Simulation summary

Crystal	Symmetry	Case	expt.	Functional	Remark	Result
potassium metaantimonate	No. 148	+4.5% shear strain between [0001] and [11-20]	-	HSE06+D3(BJ)-ATM	-	theoretical E$_{g}$ 4.20 eV
cerium yttrium cobalt silicide (CeYCo$_{4}$Si$_{4}$)	No. 12	+2% biaxial strain in the (001) plane	-	DFT-LDA	-	E(ε) − E(0) 9.960 meV atom⁻¹; mean in-plane stress (negative in compression) 5.668 GPa
Ca$_{2}$SbVO$_{6}$	No. 87	-	-	DFT (PBE)	-	N(E) within ~0.2 eV of E$_{F}$ 0.477 states/eV per atom; spin polarisation in the vicinity of the Fermi level 99.78 %; highest spin moment of any atom 1.449 Bohr magnetons
magnesium zinc aluminum oxide (MgZnAl$_{4}$O$_{8}$)	No. 216	-1% uniaxial strain along [001]	-	rigid-ion Morse (force field)	-	E(ε) − E(0) 0.374 meV atom⁻¹; uniaxial tensile stress (negative in compression) -1.265 GPa
cesium gold sulfide (Cs$_{4}$Au$_{6}$S$_{5}$)	No. 157	-	-	HSE06@PBE	-	theoretical E$_{g}$ 3.14 eV
intermetallic Ni$_{2}$PtPd	No. 12	-2% biaxial strain in the (001) plane	-	DFT (PBEsol)	-	net magnetization 0.50 Bohr magnetons per atom
Zn$_{5}$Se$_{4}$Te	No. 119	+4.5% shear strain between [110] and [001]	-	PET-OMAD-S (machine-learned potential)	-	E(ε) − E(0) 5.470 meV atom⁻¹; shear stress σ$_{s}$ 1.652 GPa
indium gallium aluminum sulfide (In$_{2}$GaAlS$_{6}$)	No. 8	-	-	MACE-MPA-0 (machine-learned potential)	-	bulk modulus 57 GPa
HfZr2NbO8	Amm2	-	-	DFT (PBE)	-	density 7.103 g/cm³; average distance from each atom to its closest neighbor 2.057 Å; a-axis length 3.606 Å; cell parameter along the b axis 7.203 Å; c-axis lattice parameter 10.47 Å; average distance from the Nb site to its 4 nearest neighbors 2.036 Å
intermetallic FeCoPd$_{2}$	No. 119	-	-	EAM (force field)	-	C44 84.92 GPa; Poisson's ratio from the Hill-averaged bulk and shear moduli 0.370
indium gallium aluminum arsenide (InGaAlAs$_{3}$)	No. 156	-	-	DFT (PBEsol)	-	softest optical mode frequency at q = 0 (negative if unstable) 42.86 1/cm
RbCl	Pm-3m	+0.5% biaxial strain in the (110) plane	RbCl (Fm-3m): highest zone-centre phonon = 118 cm⁻¹ (film, far-infrared transmission)	DFT (PBEsol)	without LO-TO splitting	highest phonon wavenumber at q = 0 (without LO–TO splitting) 103 1/cm
cinnabar-type mercuric oxide	-	+1.5% biaxial strain in the (0001) plane	-	DFT-LDA	-	E(ε) − E(0) 1.281 meV atom⁻¹; mean in-plane stress (negative in compression) 0.869 GPa
intermetallic NaPd$_{3}$	No. 139	+3% biaxial strain in the (001) plane	-	DFT-LDA	-	N(E) within ~0.2 eV of E$_{F}$ 1.294 states/eV per atom; avg. Fermi velocity v$_{F}$ 1.805 10⁵ m/s
barium strontium cadmium arsenide (BaSrCd$_{4}$As$_{4}$)	No. 164	at 2 GPa	-	PET-OMat-S+D3(BJ) (machine-learned potential)	-	atomic volume 25.2 Å³ per atom
scandium indium nitride (ScIn$_{3}$N$_{4}$)	No. 8	+2.4% biaxial strain in the (001) plane	-	DFT (PBEsol)	-	E(ε) − E(0) 10.31 meV atom⁻¹; mean in-plane stress (negative in compression) 4.577 GPa
intermetallic Co$_{3}$Cu$_{4}$Ti	No. 156	-	-	DFT (PBEsol)	-	atomic volume 11.5 Å³ per atom
silicon-XII	-	-1% uniaxial strain along [0001]	-	SCC-DFTB (tight binding)	-	E(ε) − E(0) 0.738 meV atom⁻¹; uniaxial tensile stress (negative in compression) -1.346 GPa
intermetallic WFe$_{2}$Al	No. 225	-	-	SevenNet-0 (machine-learned potential)	not the ground state	softest optical mode frequency at q = 0 (negative if unstable) 145.3 1/cm
zincblende tungsten mononitride	-	-	WN (P-6m2): volume = 10.23 Å³/atom (diffraction)	PET-OMat-S (machine-learned potential)	-	atomic volume 12.6 Å³ per atom
CoTi	Pm-3m	-	-	r2SCAN meta-GGA	-	atomic volume 13.3 Å³ per atom
CoGa3	P42/mnm	-0.5% uniaxial strain along [001]	unstrained CoGa3 (P42/mnm): volume = 15.64 Å³/atom (diffraction)	DFT (PBEsol)	-	atomic volume 15.1 Å³ per atom
WSeTe	-	sheet, +2.25% uniaxial strain along a shortest lattice vector, other dimensions held	-	Stillinger-Weber (force field)	without LO-TO splitting	highest phonon wavenumber at q = 0 (without LO–TO splitting) 343 1/cm
zincblende gallium bismuthide	-	-	-	revPBE+D3(BJ)	-	atomic volume 31.6 Å³ per atom